Calculated properties

At the PBE level, Al3LuLa2O9 (#65) shows a heat of formation of -3.25 eV per atom.
At the LDA level, W2NbSi6 (#69) (uniaxial strain ε = +2% along [001]) shows an electronic density of states near the Fermi level (within about 0.2 eV) of 0.275 states/eV per atom.
At the PBEsol level, ordered Hg0.75Zn0.25Se (#156) shows a heat of formation of -0.29 eV per atom.
At the PW91 level, B1 carborundum shows an average volume per atom of 8.5 Å³ per atom. In the lab, SiC (R3m) shows a volume of 10.35 Å³/atom (diffraction).